Simulation summary

[TM] InTi4MgC2 (space group P-6m2), neutral In_Mg, 32 atoms per supercell: DOS within ~0.4 eV of EF = 0.560 states/eV per atom
[LDA] ordered LaP0.2Sb0.8 (001) (space group I4/mmm), 15.9 Å thin film: DOS within ~0.2 eV of EF = 0.125 states/eV per atom
[LDA] SnGa2In2O8 (space group C2/m), neutral Sn_In, 39 atoms per supercell: calculated largest energy gap near the Fermi level = 1.405 eV, calculated energy gap between occupied and unoccupied states = 0.000 eV
[HSE06] zinc(II) oxide (001) (space group Pnma), 7.8 Å thin film: mean nearest-neighbour distance = 1.899 Å, geometric slab thickness excluding atomic radii = 4.807 Å, minimum atomic pair distance r_min = 1.899 Å
[rVV10] Ga2Fe2S5 (space group P6_3/mmc), two-dimensional crystal, 1 ML (remark: not the ground state): work function φ = 4.49 eV
[GAM] Hf3Fe8Sn (space group Cm), Cu substituting for Fe (site 2 of 4), 1 in 24: DOS within ~0.4 eV of EF = 0.668 states/eV per atom, spin polarization near EF = -27.96 %, total magnetization of the cell = 45.46 μB, maximum atom-resolved spin moment = 2.307 μB
[SOGGA] AgCd2GaS4 (space group Pmn21): calculated largest energy gap near the Fermi level = 1.060 eV, calculated energy gap between occupied and unoccupied states = 1.060 eV [experiment: band gap = 2.28 eV (single crystal, 297 K, optical absorption edge)]
[PBEsol] TiSiSb (space group P4/nmm): elastic stiffness constant C33 = 230.4 GPa, elastic stiffness constant C44 = 109.9 GPa, isotropic Poisson ratio (VRH) = 0.178, vL (polycrystal) = 6.365 km s⁻¹, transverse sound velocity vt of the polycrystalline aggregate = 3.983 km s⁻¹, elastic-constant Debye temperature TD = 503.1 K
[HSE06] AlPd3 (101) (space group I4/mcm), 8.9 Å thin film: calculated electronic band gap = 0.00 eV
[HSE06] ordered Sn0.5Ge0.5Se, Bi_Se (next to 2 Ge and 1 Sn) in a sheet, site fraction 1/16 (remark: doubtful: it relaxed to a cell whose proportions differ from the given one's by over 8%): calculated largest energy gap near the Fermi level = 0.779 eV, calculated energy gap between occupied and unoccupied states = 0.000 eV
[PET-MAD-S 1.6 (machine-learned potential)] Fr2GeAs2 (space group Ibam): volume per atom = 37.9 Å³ per atom
[optB88-vdW] MoNb2Se2Te4 (space group P3m1), Bi_Te (site 3 of 4), site fraction 1/16 (remark: doubtful: the cells may differ in a second way, such as a distortion that only some of them made, so their differences needn't come from the stated change): DOS within ~0.4 eV of EF = 0.615 states/eV per atom
[rev-vdW-DF2] SnZnSe2 (space group Pmn21): calculated electronic band gap = 0.00 eV
[r²SCAN+rVV10] tantalum(IV) sulfide (space group R-3m), Au_Ta, site fraction 1/8: ΔE_sub = 4.57 eV
[MACE-MPA-0 (machine-learned potential)] CuYGdO4 (space group Cmcm): heat of formation = -2.80 eV atom⁻¹
[HSE06] Zr6Hf2ON (space group Fm-3m): volume per atom = 18.6 Å³ per atom